Computed values

Task: estimate the HSE06 result for monoclinic sodium metathioantimonite (No. 15).
Answer: calculated bandgap 1.57 eV
Experiment gives it an optical gap of 1.73 eV (at room temperature, by diffuse reflectance, on a powder).

Q: What does r²SCAN+rVV10 give for CaSn2Bi (P4/mmm)?
A: The ε2^inter(3 eV) is 8.0 and the ε2^inter(5 eV) is 5.2.